First-principles data

ordered Sn<sub>0.125</sub>Si<sub>0.875</sub>C (R3m, no. 160), (0001)-plane biaxial strain: -1%; DFT-PBE (remark: doubtful: the gap is so narrow that the bands may be inverted); m<sub>e</sub>* 0.46 m0
ZrTeO<sub>4</sub> (Cmmm, no. 65); SevenNet-l3i5 (machine-learned potential); lowest zone-center optical phonon frequency (negative if imaginary) -311.3 cm⁻¹
Ga<sub>4</sub>Na<sub>9</sub> (Cmcm, no. 63), (001)-plane biaxial strain: +2%; DFT (LDA) (remark: doubtful); near-Fermi-level density of states (DOS, window half-width ≈ 0.4 eV) 0.394 states/eV per atom
AlGaNP (Cm, no. 8), (010)-plane biaxial strain: -3%; PET-MAD-S 1.6 (machine-learned potential); atomic volume 14 Å3/atom
hcp tantalum (P6<sub>3</sub>/mmc, no. 194); DFT-PBEsol; volumetric mass density 16.59 g/cm^3; average nearest-neighbor distance 2.867 Å; unit-cell edge length a 2.867 Å; lattice parameter c 5.090 Å; minimum nearest-neighbour distance for Ta 2.867 Å [lab value: Ta (bcc, Im-3m): density 16.65 g/cm³]
Ge<sub>3</sub>Sn<sub>2</sub>C<sub>3</sub> (P3m1, no. 156); DFT-PBEsol; near-Fermi-level density of states (DOS, window half-width ≈ 0.2 eV) 0.186 states/eV per atom
orthorhombic dimolybdenum carbide, at a pressure of 7.5 GPa; CHGNet 0.3.0 (machine-learned potential) (remark: without LO-TO splitting); highest-frequency Γ mode without LO–TO splitting 634 cm⁻¹
SnTiCs<sub>4</sub>Cl<sub>12</sub> (P4/mmm, no. 123), at a pressure of 2 GPa; DFT-PBEsol (remark: doubtful); harmonic mean of the directional hole effective masses 1.455 m0
H4CoO2Cl2 (Immm); HSEsol; magnetic moment 0.3 Bohr magnetons per atom [lab value: H4CoO2Cl2 (C2/m): saturation moment per atom 0.3333 μB (in a saturating field, 4 K, magnetization)]
VHf<sub>3</sub>C<sub>2</sub>N<sub>2</sub> (P3m1, no. 156); DFT-PBEsol; atomic volume 11 Å3/atom
Ga<sub>3</sub>Sb<sub>2</sub>As (Imm2, no. 44); PET-MAD-S 1.6 (machine-learned potential); Debye temperature (elastic) 273.4 K
YRbOTe (Pmm2, no. 25), (001)-plane biaxial strain: -2.25%; PET-OMat-S+D3(BJ) (machine-learned potential) (remark: without LO-TO splitting); highest-frequency Γ mode without LO–TO splitting 408 cm⁻¹
Bi<sub>3</sub>SbTe<sub>6</sub> (Cm, no. 8), (100)-plane biaxial strain: +1%; PBE+D3(BJ); elastic strain energy 1.309 meV per atom; mean in-plane stress σ<sub>∥</sub> (positive = tensile) 0.630 GPa
ordered Ga<sub>0.125</sub>Al<sub>0.875</sub>As (P-4m2, no. 115), (001)-plane biaxial strain: +3%; GFN1-xTB (tight binding); elastic strain energy 8.546 meV per atom; mean in-plane stress σ<sub>∥</sub> (positive = tensile) 1.981 GPa
HgCuAgI<sub>4</sub> (P222, no. 16); WC (remark: doubtful); m<sub>e</sub>* 0.19 m0
RuZrSr<sub>2</sub>O<sub>6</sub> (P4/mmm, no. 123); hybrid DFT (HSE06); magnetic moment 0.1 Bohr magnetons per atom
AlBiO<sub>3</sub> (R-3c, no. 167); DFT (r2SCAN); atomic volume 11 Å3/atom
ScAlN2 (Pna21); DFT-PBE; volumetric mass density 3.356 g/cm^3; average nearest-neighbor distance 1.947 Å; unit-cell edge length a 5.785 Å; lattice constant b 6.790 Å; lattice parameter c 5.037 Å; minimum nearest-neighbour distance for Al 1.891 Å
Cd<sub>2</sub>Zr (I4/mmm, no. 139), (001)-plane biaxial strain: -3%; DFT-PBE; atomic volume 21 Å3/atom
Sn (tin) (P6<sub>3</sub>/mmc, no. 194); PET-OMat-S (machine-learned potential); Voigt–Reuss–Hill shear modulus 18.29 GPa; E<sub>VRH</sub> 46.69 GPa; elastic modulus C<sub>11</sub> 61.35 GPa; elastic modulus C<sub>12</sub> 26.22 GPa; elastic modulus C<sub>13</sub> 17.35 GPa; elastic modulus C<sub>33</sub> 68.87 GPa [lab value: Sn (I41/amd): shear modulus 17.2 GPa; Sn (tetragonal (white tin), I41/amd): Young's modulus 53 GPa]
InGa2P2As (P3m1), at 4 GPa; PET-MAD-S 1.6 (machine-learned potential) (remark: without LO-TO splitting); highest-frequency Γ mode without LO–TO splitting 377 cm⁻¹
ZnCu<sub>3</sub> (Pmmm, no. 47); MACE-MPA-0 (machine-learned potential); enthalpy of formation -0.1 eV atom⁻¹ [lab value: ZnCu3 (phase not stated): formation enthalpy -30.1 kJ/mol, or -0.0781 eV/atom (298 K)]
NbBiBa<sub>2</sub>O<sub>6</sub> (P4/mmm, no. 123); DFT-PBEsol; atomic volume 16 Å3/atom
WHfO<sub>5</sub> (Pmn2<sub>1</sub>, no. 31), (010)-plane biaxial strain: +0.5%; DFT-PBEsol; atomic volume 14 Å3/atom
WTaC<sub>2</sub> (P4/mmm, no. 123); SCAN; near-Fermi-level density of states (DOS, window half-width ≈ 0.2 eV) 0.381 states/eV per atom; avg. Fermi velocity v<sub>F</sub> 8.723 10⁵ m/s
Al<sub>2</sub>GaP<sub>3</sub> (P3m1, no. 156); SevenNet-0+D3(BJ) (machine-learned potential); atomic volume 20 Å3/atom
ordered In<sub>0.5</sub>Al<sub>0.5</sub>N (Pmn2<sub>1</sub>, no. 31); DFT-PBEsol; atomic volume 13 Å3/atom
Pb2Se2VO8Cl (P21), +2.25% shear strain between [010] and [100]; PET-OMat-S (machine-learned potential); elastic strain energy 0.667 meV per atom; shear stress σ<sub>s</sub> 0.555 GPa
Ge<sub>3</sub>C (P-4m2, no. 115); optB86b-vdW; calculated energy band gap 0.0 eV
body-centered cubic silver; CHGNet 0.3.0 (machine-learned potential); atomic volume 18 Å3/atom [lab value: Ag (Fm-3m): volume 17.06 Å³/atom (diffraction)]
AlGa<sub>2</sub>P<sub>3</sub> (I-4m2, no. 119); DFT-PBEsol; elastic modulus C<sub>33</sub> 131.8 GPa; elastic modulus C<sub>44</sub> 63.97 GPa; Poisson's ratio (Voigt–Reuss–Hill average) 0.254; Vickers hardness H<sub>V</sub> from an empirical formula 7.617 GPa; longitudinal sound velocity v<sub>l</sub> (polycrystalline) 6.564 km/s; polycrystalline transverse sound velocity 3.771 km/s
ordered Ga<sub>0.2</sub>Al<sub>0.8</sub>P (Imm2, no. 44), -0.5% axial strain in the [010] direction; GFN1-xTB (tight binding); elastic strain energy 0.169 meV per atom; uniaxial normal stress (compression negative) -0.517 GPa